Computed values

Formula, Symmetry, Case, Method, Remark, Result, measured
face-centered cubic Rh, -, -, MEAM (force field), -, volume per atom 13.7 Å3/atom, volume = 13.75 Å³/atom (diffraction)
tetragonal HfO6Pb2Ti, "I4mm, No. 107", pressure: 5 GPa, HSE06 hybrid DFT, -, computed energy gap 3.44 eV, -
monoclinic AlInSe2, "Cm, No. 8", +2% uniaxial strain parallel to [100], PBE+D3(BJ), -, lattice parameter a 11.59 angstrom; cell parameter along the b axis 3.934 angstrom; c 13.27 angstrom; density 5.281 g/cm³; mean nearest-neighbour distance 2.581 angstrom; minimum distance from In to its nearest neighbors 2.680 angstrom, -
rhombohedral MgS5Zn4, "R3m, No. 160", -, PET-MAD-S 1.6 (machine-learned potential), -, volume per atom 20.2 Å3/atom, -
tetragonal Al3Ni, "I4/mmm, No. 139", -, MACE-MPA-0 (machine-learned potential), without LO-TO splitting, maximum zone-center phonon frequency (no LO-TO splitting) 356 cm^-1, -
tetragonal Al2NiPt, "P4/mmm, No. 123", strained +3.38% in shear between [010] and [001], GGA-PBEsol, -, mean nearest-neighbour distance 2.508 angstrom; minimum distance from Ni to its nearest neighbors 2.476 angstrom; maximum first-shell bond length around nickel 2.533 angstrom, -
Ca2Sc2CAs2, P-6m2, -, SevenNet-l3i5 (machine-learned potential), -, wavenumber of the lowest-lying optical phonon at the Brillouin zone centre (negative if imaginary) 71.55 cm^-1, -
tetragonal Cu2FeSb2W, "P4mm, No. 99", +1.5% uniaxial strain parallel to [110], GGA-PBEsol, -, highest spin magnetic moment among all atomic sites 1.811 μB; E_strained − E_unstrained 2.156 meV per atom; longitudinal stress in uniaxial tension (+) or compression (−) 2.885 GPa, -
wurtzite AlSb, -, -, RPBE+D3, without LO-TO splitting, maximum zone-center phonon frequency (no LO-TO splitting) 321 cm^-1, AlSb (F-43m): highest zone-centre phonon = 319 cm⁻¹ (infrared reststrahlen reflectivity)
tetragonal BaO6SrTi2, "I4mm, No. 107", under biaxial strain of +1% in the (100) plane, rigid-ion Morse (force field), -, volume per atom 12.6 Å3/atom, -
cubic Au2CdPr, "Fm-3m, No. 225", under biaxial strain of +0.75% in the (001) plane, GGA-PBEsol, not the ground state, density 12.56 g/cm³; mean nearest-neighbour distance 3.029 angstrom; minimum distance from Au to its nearest neighbors 3.029 angstrom; maximum first-shell bond length around gold 3.029 angstrom; lattice strain Δd/d_0 of the (001) planes -0.987 %, -
rhombohedral Hg5SSe4, "R3m, No. 160", "+2% strain along the [0001] axis, no transverse cell relaxation", GGA-PBE, -, E_strained − E_unstrained 2.723 meV per atom; longitudinal stress in uniaxial tension (+) or compression (−) 1.422 GPa, -
hexagonal N2TaTi, "P-6m2, No. 187", pressure: 8 GPa, DFT-LDA, -, electronic DOS in a window of about ±0.2 eV centered on the Fermi energy 0.416 states/eV per atom; avg. Fermi velocity v_F 4.039 10⁵ m/s, -
trigonal BInN2, "P3m1, No. 156", -, SevenNet-l3i5 (machine-learned potential), -, wavenumber of the lowest-lying optical phonon at the Brillouin zone centre (negative if imaginary) 174.6 cm^-1, -
bcc Ag, -, -, GGA-PBE, -, electronic DOS in a window of about ±0.2 eV centered on the Fermi energy 0.284 states/eV per atom; avg. Fermi velocity v_F 13.85 10⁵ m/s; C11 84.99 GPa; C12 93.39 GPa; C44 57.13 GPa, -
monoclinic S5Se3W4, "Cm, No. 8", "ordering with Cm symmetry, 25% of pairs unlike", PBE+D3(BJ), -, "E_rel (reference: Cm ordering, 50% unlike pairs) 4.829 meV per atom", -
KInP2S7, C2, -3% biaxial strain in the (010) plane, r2SCAN meta-GGA, -, maximum first-shell bond length around phosphorus 2.132 angstrom; lattice strain Δd/d_0 of the (010) planes 1.754 %, -
monoclinic Cd3HgS5Zn, "Cm, No. 8", -, Stillinger-Weber (force field), -, bulk elastic modulus 65 GPa, -
monoclinic Co3Fe4Mn, "Pm, No. 6", -, GGA-PBEsol, -, lattice parameter a 4.861 angstrom; cell parameter along the b axis 3.974 angstrom; c 4.872 angstrom; density 8.520 g/cm³; mean nearest-neighbour distance 2.424 angstrom; β angle of the conventional unit cell 109.5 °, -
monoclinic O6Sn5Zn, "Pm, No. 6", -, HSE06@PBE, -, computed energy gap 1.09 eV, -
trigonal CGe2Si3, "P3m1, No. 156", pressure: 8 GPa, GGA-PBEsol, -, lattice parameter a 3.530 angstrom; c 8.993 angstrom; density 4.132 g/cm³; mean nearest-neighbour distance 2.109 angstrom; minimum distance from Ge to its nearest neighbors 2.265 angstrom; maximum first-shell bond length around germanium 2.332 angstrom, -
tetragonal CrO3Sb, "P4mm, No. 99", -, rev-vdW-DF2, -, ΔE_f -1.61 eV atom⁻¹, -
CsCu3S2, P-3m1, -4.5% uniaxial strain along [1-100], GGA-PBE, -, computed direct band gap 1.700 eV, -
tetragonal CoKO2, "I-4, No. 82", under biaxial strain of -0.75% in the (001) plane, PBEsol+U, -, highest spin magnetic moment among all atomic sites 2.799 μB, -